Simulation summary

We ran GGA-PBEsol on MgCd2Zn3O6 (space group P31m) and found that its speed of sound (longitudinal, polycrystalline) is 5.357 km s⁻¹, its aggregate shear-wave velocity VS is 2.314 km s⁻¹ and its θD from the mean sound velocity is 330.1 K. We ran PBE+D3 on a neutral Li interstitial in Sn3GeSi2N8 (space group Pm) (28-atom cell, from the pure elements) (remark: doubtful: it includes the strain energy of another functional's geometry) and found that its formation energy E_f is -1.17 eV. We ran GGA-PBE on Li4SiCPN3 (space group Amm2) (remark: doubtful: it includes the strain energy of another functional's geometry) and found that its formation enthalpy is -0.34 eV/atom. When BiScAl2O6 (space group R3) is calculated with GGA-PBEsol, the calculated largest energy gap near the Fermi level is 2.928 eV and the calculated electronic gap between occupied and empty levels is 2.928 eV. When a (010)-oriented InAl2PAs2 surface (space group Cm) (film 8.1 angstroms in thickness) is calculated with GGA-PBEsol, the average nearest-neighbor distance ⟨dNN⟩ is 2.412 Å, the film thickness measured between the outermost atomic centers is 6.750 Å and the shortest interatomic distance is 2.325 Å. We ran GGA-PBEsol on a (311)-oriented SrB6 surface (space group Pm-3m) (film 5.0 angstroms in thickness) and found that its VBM depth below vacuum is 3.58 eV. We ran r²SCAN on the (11-20) surface of V2CAs (space group P63/mmc) (7.7 Å film) and found that its work function is 4.60 eV. We ran r²SCAN on KTiZrSnO6 (space group Cm) (remark: doubtful: it includes the strain energy of another functional's geometry) and found that its formation enthalpy is -2.53 eV/atom. We ran r²SCAN on YAlN2 (space group P4/mmm) and found that its calculated electronic band gap is 0.96 eV. When AuNi3Sn4 (space group P2/m) is calculated with GGA-PBEsol, the DOS near EF (about ±0.4 eV) is 0.474 states/eV per atom. When a neutral O vacancy (site 2 of 4) in Hf3ZrO8 (space group P-4m2) (supercell size: 48 atoms, reference: pure elements) is calculated with GGA-PBEsol, the formation energy E_f is 5.96 eV. When the (11-20) surface of LiCuS (space group P63/mmc) (5.8 Å film) is calculated with GGA-PBE, the calculated direct band gap is 2.299 eV. We ran GGA-PBEsol on a (10-10)-oriented Pt2Al3 surface (space group P-3m1) (film 10.9 angstroms in thickness) and found that its DOS near EF (about ±0.2 eV) is 0.276 states/eV per atom. We ran GGA-PBE on Hf2MoWO10 (space group Cm) (remark: doubtful: it includes the strain energy of another functional's geometry) and found that its enthalpy of mixing ΔH_mix from the Pm end members HfWO5 and HfMoO5 is 1.430 meV/atom. We ran GGA-PBE on anti-CdCl2-type Y2C and found that its length of lattice vector a is 3.600 Å, its lattice parameter c is 18.37 Å, its ρ is 4.585 g/cc, its average nearest-neighbor distance ⟨dNN⟩ is 2.476 Å and its shortest interatomic distance is 2.476 Å. Experiment gives it a = 3.616, c = 17.965 Å. We ran r²SCAN on PtNiCu6 (space group P4/mmm) (remark: doubtful) and found that its DOS near EF (about ±0.4 eV) is 0.476 states/eV per atom. When a 2D sheet of SnGeSe4 (space group P2/m) (3-layer) is calculated with LDA, the calculated electronic band gap is 0.00 eV. When a (010)-oriented GaAl2P2As surface (space group Imm2) (film 17.8 angstroms in thickness) is calculated with PBE+D3(BJ) (remark: doubtful: it includes the strain energy of another functional's geometry), the surface energy σ is 1.21 J m⁻². When In2Te5 (space group I4/m) is calculated with GGA-PBE (remark: doubtful: it includes the strain energy of another functional's geometry), the formation enthalpy is -0.21 eV/atom. Measurements on In2Te5 (phase not stated) find a formation enthalpy of -175.3 kJ/mol, or -0.2596 eV/atom (298.15 K). When the (11-20) surface of CdZnSSe (space group P3m1) (6.2 Å film) is calculated with PBEsol+D3(BJ), the calculated direct band gap is 1.978 eV. Experiment gives Cd0.5Zn0.5S0.5Se0.5 (wurtzite, P63mc) a band gap of 2.43 eV (film, 300 K, optical transmission). We ran HSEsol on a (11-20)-oriented MgZnTe2 surface (space group R3m) (film 8.8 angstroms in thickness) and found that its VBM depth below vacuum is 6.11 eV. When a neutral Br vacancy in CrOBr (space group Pmmn) (supercell size: 24 atoms, reference: pure elements) is calculated with LDA (remark: doubtful: it includes the strain energy of another functional's geometry), the formation energy E_f is 2.72 eV. We ran GGA-PBEsol on substitutional Pb on the Ge site (next to 4 Si) in SiGe (space group P-3m1) (1 out of 16) and found that its ΔE_sub is 1.22 eV. We ran PET-OMat-S+D3(BJ) (machine-learned potential) on a neutral Te vacancy in Cd4S2SeTe (space group R3m) (supercell size: 32 atoms, reference: pure elements) and found that its formation energy E_f is 1.78 eV.